Computed values

Formula  Symmetry  Case  Theory  Remark  ω_max(Γ) [cm⁻¹]  lab value
SiO2  P21/c  under biaxial strain of -3% in the (001) plane, other dimensions fixed  DFT-PBEsol  without LO-TO splitting  1233  unstrained SiO2 (rutile (stishovite), P42/mnm): highest zone-centre phonon = 967 cm⁻¹ (Raman scattering)
AgCuZnSiSe4  I-4  -  PET-OMAD-S (machine-learned potential)  without LO-TO splitting  392  -
IrRhZnGa  F-43m  -  DFT-PBEsol  without LO-TO splitting  224  -
SrV10O15  Cmce  uniaxial strain ε = +1% along [010]  DFT-PBEsol  without LO-TO splitting  727  -
Hf2FeIn  P4/mmm  -  DFT-HSE06  without LO-TO splitting  219  -
TiCoCuAl  F-43m  -  EAM (force field)  without LO-TO splitting  256  -
Rh7Si  Fm-3m  -  DFT-PBEsol  without LO-TO splitting  288  -
YPd2Pb2  I4/mmm  -  PET-MAD-S 1.6 (machine-learned potential)  doubtful: it relaxed to a cell whose proportions differ from the given one's by over 8%; without LO-TO splitting  165  -
Pt3Ag5  P4/mmm  -  EAM (force field)  without LO-TO splitting  171  -
MgSc2TiO  P4/mmm  -  MACE-MPA-0 (machine-learned potential)  without LO-TO splitting  383  -
Sr2SiO4  I4/mmm  -  WC  without LO-TO splitting  611  -
C16H22O8  P-1  2 GPa  r²SCAN+D3(BJ)  without LO-TO splitting  3177  -
FePd4Ni4  C2/m  -  EAM (force field)  without LO-TO splitting  245  -
Co2IrSi2  P3m1  -  PET-OMat-S (machine-learned potential)  without LO-TO splitting  380  -
ordered Ba0.5Ca0.5Cu2O3  Pmm2  -  MACE-MPA-0 (machine-learned potential)  without LO-TO splitting  577  -
Zn6Sn  R-3m  -  PET-OMat-S (machine-learned potential)  without LO-TO splitting  171  -